Simulation summary

Calculations on BiNbO<sub>4</sub> in P2/c with PBEsol (remark: without LO-TO splitting) yield a highest zone-center phonon of 730 cm⁻¹. In the lab, BiNbO4 (Pnna) shows a highest zone-centre phonon of 894 cm⁻¹ (powder, Raman scattering at room temperature).
Calculations on CoInO<sub>4</sub> in P2<sub>1</sub>/c with SevenNet-l3i5 (machine-learned potential) (remark: without LO-TO splitting) yield a highest zone-center phonon of 613 cm⁻¹.
Calculations on Ta2SiP in P4mm with HSE06 (remark: without LO-TO splitting) yield a highest zone-center phonon of 349 cm⁻¹.
With HSE12s, we obtain for V<sub>3</sub>PdN in Pm-3m (remark: without LO-TO splitting) a highest zone-center phonon of 762 cm⁻¹.
Calculations on Ag4S3O3 in P1 (-2% biaxial strain in the (100) plane) with r²SCAN (remark: without LO-TO splitting) yield a highest zone-center phonon of 529 cm⁻¹.
With PBEsol, we obtain for ordered Mg<sub>0.5</sub>Zn<sub>0.5</sub>Hf in P4mm (remark: without LO-TO splitting) a highest zone-center phonon of 235 cm⁻¹.
Calculations on NiAu<sub>2</sub>CuSn<sub>2</sub> in Immm with r²SCAN (remark: without LO-TO splitting) yield a highest zone-center phonon of 187 cm⁻¹.
Calculations on LaRu<sub>2</sub>GeAs in I4mm with HSE06 (remark: without LO-TO splitting) yield a highest zone-center phonon of 287 cm⁻¹.
Calculations on LiBeAs in P6<sub>3</sub>/mmc with PBEsol (remark: without LO-TO splitting) yield a highest zone-center phonon of 479 cm⁻¹.
With PET-MAD-S 1.6 (machine-learned potential), we obtain for LaYSiSe in R3m (remark: without LO-TO splitting) a highest zone-center phonon of 267 cm⁻¹.
With HSE06, we obtain for Ag<sub>2</sub>SnH<sub>6</sub> in P-3m1 (remark: doubtful: it relaxed to a cell whose proportions differ from the given one's by over 8%; without LO-TO splitting) a highest zone-center phonon of 1742 cm⁻¹.
Calculations on β1-Cu3Al in Fm-3m (+2% uniaxial strain along [001]) with LDA (remark: without LO-TO splitting) yield a highest zone-center phonon of 301 cm⁻¹.
Calculations on CdMg<sub>2</sub>OTe<sub>2</sub> in C222 with r²SCAN (remark: without LO-TO splitting) yield a highest zone-center phonon of 341 cm⁻¹.
With PBEsol, we obtain for ordered InP<sub>0.6</sub>As<sub>0.4</sub> in C2 (remark: without LO-TO splitting) a highest zone-center phonon of 326 cm⁻¹.
Calculations on Ti<sub>8</sub>Fe<sub>2</sub>ZnCd in I4/mmm (uniaxial ε_[001] = +1.5%, ε<sub>⊥</sub> = 0) with PET-OMat-S (machine-learned potential) (remark: without LO-TO splitting) yield a highest zone-center phonon of 325 cm⁻¹.
Calculations on Cs<sub>2</sub>Y<sub>2</sub>MgZnSe<sub>6</sub> in Amm2 with PBEsol (remark: without LO-TO splitting) yield a highest zone-center phonon of 336 cm⁻¹.
Calculations on Kr in Pm-3n with SevenNet-l3i5+D3(BJ) (machine-learned potential) (remark: without LO-TO splitting) yield a highest zone-center phonon of 94 cm⁻¹.
With PET-MAD-S 1.6 (machine-learned potential), we obtain for V<sub>2</sub>SiMoC<sub>4</sub> in P3m1 (-1.5% isotropic strain within the (0001) plane) (remark: without LO-TO splitting) a highest zone-center phonon of 794 cm⁻¹.
With HSE06, we obtain for LuScCu<sub>2</sub>O<sub>2</sub>Te<sub>2</sub> in P4mm (remark: without LO-TO splitting) a highest zone-center phonon of 515 cm⁻¹.
With r²SCAN, we obtain for NaCd<sub>2</sub>AlSe<sub>3</sub>S in Cm (remark: without LO-TO splitting) a highest zone-center phonon of 423 cm⁻¹.
Calculations on Cu<sub>2</sub>CrS<sub>4</sub> in P-42m with LDA (remark: without LO-TO splitting) yield a highest zone-center phonon of 490 cm⁻¹.
Calculations on Mg3BN3 in P4/mmm with MACE-MPA-0 (machine-learned potential) (remark: without LO-TO splitting) yield a highest zone-center phonon of 1762 cm⁻¹.
With HSE06, we obtain for BaSrCrTaO6 in F-43m (at 8 GPa) (remark: not the ground state; without LO-TO splitting) a highest zone-center phonon of 895 cm⁻¹.
Calculations on Mn2CoGa in P4mm with MACE-MPA-0 (machine-learned potential) (remark: without LO-TO splitting) yield a highest zone-center phonon of 209 cm⁻¹.